HSE06 gives B₅AlP₄As₂ (space group No. 156) (remark: doubtful) a computed minimum direct band gap of 2.105 eV.
B1WC gives ordered Cd₀.₁₂₅Hg₀.₃₇₅Zn₀.₅Se (space group No. 156) a computed minimum direct band gap of 0.659 eV.
In experiments on unstrained GeO2 (rutile, P42/mnm), the band gap is 4.68 eV (10 K, optical absorption). r2SCAN gives alpha-PbO2-type GeO2 (space group Pbcn) (+1.5% biaxial strain in the (001) plane) a computed minimum direct band gap of 2.604 eV.
LMBJ predicts that CsKH2 (space group R3m) has a computed minimum direct band gap of 4.830 eV.
LDA gives MgTlF3 (space group Pm-3m) (at 4 GPa) a computed minimum direct band gap of 3.870 eV.
LDA gives CaPdO3 (space group P63mc) (on the lattice of BaPdO3) a computed minimum direct band gap of 1.715 eV.
DD-PBE0 predicts that ordered Rb₀.₅Na₀.₅InBr₂ (space group No. 10) has a computed minimum direct band gap of 3.820 eV.
DSH gives LaLu₃O₆ (space group No. 146) (on the lattice of LaY3O6) a computed minimum direct band gap of 6.853 eV.